Benchmark for AuOCl (R-3)

Lattice constant c
- expt.: 6.376 Å (diffraction)
- calculated, HSE06 hybrid DFT: 6.483 Å

Lattice constant a
- expt.: 13.624 Å (diffraction)
- calculated, HSE06 hybrid DFT: 13.73 Å

Volume
- expt.: 18.98 Å³/atom (diffraction)
- calculated, r2SCAN meta-GGA: 19.42 Å³/atom
- calculated, DFT (PBE): 20.34 Å³/atom
- calculated, r2SCAN+rVV10: 18.99 Å³/atom
- calculated, HSE06+D3: 18.78 Å³/atom